DFT results

NbAs2 [C2/m], (010) surface, 3.4 Å film by DFT-PBE -> WF 5.02 eV
AlBN₂ [Cm], (010) slab, 5.4 Å film by DFT-PBE -> average nearest-neighbor distance 1.566 angstrom, slab thickness between the outermost nuclei 4.241 angstrom, closest atom–atom distance 1.438 angstrom
CaPd2Si2 [I4/mmm], (100) surface, 6.2 Å film by DFT-r2SCAN -> WF 3.94 eV
Mg₄ZnO₅ [C2/m], (100) slab, 8.6 Å film by DFT (LDA) (remark: doubtful: it includes the strain energy of another functional's geometry) -> surface energy 3.44 J/m^2
Ga₅AlP₃Sb₃ [P3m1] by DFT-HSE06 (remark: doubtful: the step to a band edge, which was taken from another method's bands, may not hold here) -> calculated occupied-unoccupied gap 0.000 eV
Sb₂Se₂Te [Cm] by r2SCAN+D4 -> atomic volume 29.1 Å3/atom [expt.: Sb2Se2Te (R3m): volume 28.79 Å³/atom (diffraction)]
SrZn₂Si₂ [Imm2] by DFT-PBEsol -> atomic volume 18.7 Å3/atom
Zr3Te2S [R32], neutral Zr interstitial, 24-atom cell by DFT (LDA) -> calculated occupied-unoccupied gap 0.000 eV
rhombohedral germanium monotelluride, (112̄0) slab, 6.2 Å film by DFT-PBEsol -> electron affinity (EA) 4.38 eV [expt.: GeTe (R3m): electron affinity 4.2 eV (2e+20 carriers per cm³, from Al-Al2O3-GeTe junction, tunnelling)]
Zn₂SSe [P3m1], (112̄0) slab, 7.9 Å film by DFT-PBE -> electron affinity (EA) 3.69 eV
B2 ZrRu [Pm-3m], (110) surface, 9.1 Å film by DFT-PBEsol -> surface energy 2.34 J/m^2
VCoNiSi₃ [R3m], Mn_V center, 1 in 4 by DFT-PBEsol -> a-axis lattice constant 3.774 angstrom, length of lattice vector c 18.82 angstrom, average nearest-neighbor distance at the 4-coordinate dopant site 2.364 angstrom, relative change in volume per atom 0.052 %
YFe₂Si₂ [I4/mmm], Sb_Si center, 1 in 10 by AM05 (remark: doubtful: it includes the strain energy of another functional's geometry) -> energy of substitution 1.38 eV
Ni2GeSi [P21/m], neutral Ni-on-Ge antisite, 32-atom cell, from the pure elements by PW91 (remark: doubtful: it includes the strain energy of another functional's geometry) -> formation enthalpy 1.08 eV
Ga₃Al₂As₅ [Cm], Bi_As center (site 4 of 5), 1 in 15 by MS2 -> calculated widest DOS gap near the Fermi level E_F 0.624 eV, calculated occupied-unoccupied gap 0.624 eV [expt.: Al0.40Ga0.60As (alloy, F-43m): band gap 1.92 eV (film, 296 K, band-edge photoluminescence peak energy, composition by AES)]
LiCdPO₄ [C2], Ag_Cd center, under +1.6% of biaxial strain in the (110) plane, 1 in 5 by DFT-PBE -> net magnetic moment of the simulation cell (spin only) 1 μB, largest local magnetic moment (spin contribution) 0.378 μB
Ti₂Ni₂Cu₂Al₉ [P3m1] by DFT-PBEsol -> density of states N(E) averaged over approximately E_F ± 0.4 eV 0.471 states/eV per atom
TiTaNbC₃ [Imm2], (010) slab, 4.4 Å film by DFT-PBE -> density of states N(E) averaged over approximately E_F ± 0.2 eV 0.435 states/eV per atom
RhGe (rhodium germanide) [Pnma], Ge_Rh⁰ center, 32-atom cell, Ge-rich by AM05 (remark: doubtful: it includes the strain energy of another functional's geometry) -> formation enthalpy 0.40 eV
LaBi₃Sc₂Al₂O₁₂ [P4̄] by DFT-PBEsol -> hole conductivity effective mass (directional harmonic mean) 0.737 m_e
B3As2Sb [Imm2] by DFT-PBE (remark: doubtful: it includes the strain energy of another functional's geometry) -> formation enthalpy 0.17 eV per atom
CdSnS₂ [R3m] by PET-OMat-S+D3(BJ) (machine-learned potential) -> lowest optical phonon frequency at Γ (imaginary shown as negative) 23.74 1/cm
beta-germanium(IV) nitride [P6₃/m], (0001) slab, 4.7 Å film by HSE06@PBE -> valence band maximum below the vacuum level 6.93 eV
PtNiAl₂ [Pmn2₁], (100) slab, 8.2 Å film by DFT-r2SCAN (remark: doubtful: it includes the strain energy of another functional's geometry) -> surface energy 1.76 J/m^2